Computed values

Ca2NF (space group Pmmn, No. 59) | DD-RSH-CAM | calculated Eg (DD-RSH-CAM): 3.89 eV
ordered In0.5Ga0.5Te (space group Pnma, No. 62) | DD-RSH-CAM | calculated Eg (DD-RSH-CAM): 1.29 eV
Ga4Mg2O2S5Cl2 (space group P-3m1, No. 164) | DD-RSH-CAM | calculated Eg (DD-RSH-CAM): 2.37 eV
BaAs2N4 (space group I422, No. 97) | DD-RSH-CAM | calculated Eg (DD-RSH-CAM): 5.05 eV
BaK4TeBr4 (space group I4/m, No. 87) | DD-RSH-CAM | calculated Eg (DD-RSH-CAM): 4.56 eV
Mg2PN3 (space group Cmc21), atoms: as cut | DD-RSH-CAM | calculated Eg (DD-RSH-CAM): 6.06 eV [experiment: band gap 5.0 eV (powder, diffuse reflectance)]
Ac2GaN3 (space group C2/c), against: GaN | DD-RSH-CAM | calculated Eg (DD-RSH-CAM): 2.88 eV
B2Se3 (space group Cc, No. 9) | DD-RSH-CAM | calculated Eg (DD-RSH-CAM): 2.10 eV
Ge3Si3AsN7 (space group P31c) | DD-RSH-CAM | calculated Eg (DD-RSH-CAM): 4.44 eV
Li6TeS2 (space group Immm, No. 71) | DD-RSH-CAM | calculated Eg (DD-RSH-CAM): 4.08 eV
CsZn2AlTe4 (space group C2221) | DD-RSH-CAM | calculated Eg (DD-RSH-CAM): 2.49 eV
Al4KO2N3 (space group P-4m2, No. 115) | DD-RSH-CAM | calculated Eg (DD-RSH-CAM): 6.58 eV
Li6NaRbSi8O20 (space group C2/m, No. 12) | DD-RSH-CAM | calculated Eg (DD-RSH-CAM): 9.03 eV
Al2Te3 (space group I-42d, No. 122) | DD-RSH-CAM | calculated Eg (DD-RSH-CAM): 4.86 eV [experiment: Al2Te3 (hexagonal, P63mc): band gap 2.3 eV]
CsKLi4Se2S (space group P4/nmm) | DD-RSH-CAM | calculated Eg (DD-RSH-CAM): 3.73 eV
Li6O2Te (space group Pbam) | DD-RSH-CAM | calculated Eg (DD-RSH-CAM): 3.76 eV
Ba3BeO4 (space group R-3c) | DD-RSH-CAM | calculated Eg (DD-RSH-CAM): 5.62 eV
Li4Cs2Se2S (space group I4/mmm, No. 139) | DD-RSH-CAM | calculated Eg (DD-RSH-CAM): 4.38 eV
Al2ZnSiN4 (space group Pmn21, No. 31) | DD-RSH-CAM | calculated Eg (DD-RSH-CAM): 6.01 eV
Ta2Ba4K3Cs3O12 (space group C2/m, No. 12) | DD-RSH-CAM | calculated Eg (DD-RSH-CAM): 5.43 eV
β-Si3N4 (space group P63/m) | DD-RSH-CAM | calculated Eg (DD-RSH-CAM): 6.92 eV [experiment: Si3N4 (amorphous): band gap 5.0 eV (approximate value)]
PbO2 (space group P-3m1, No. 164) | DD-RSH-CAM | calculated Eg (DD-RSH-CAM): 1.98 eV [experiment: PbO2 (β, P42/mnm): optical gap 1.7 eV]
Pb3O4 (space group Pbam, No. 55) | DD-RSH-CAM | calculated Eg (DD-RSH-CAM): 2.55 eV [experiment: Pb3O4 (P42/mbc): band gap 2.1 eV (powder, optical)]
Mo2BaRb2O8 (space group R-3m, No. 166) | DD-RSH-CAM | calculated Eg (DD-RSH-CAM): 8.22 eV [experiment: optical gap 4.4 eV (UV/Vis-NIR absorption edge)]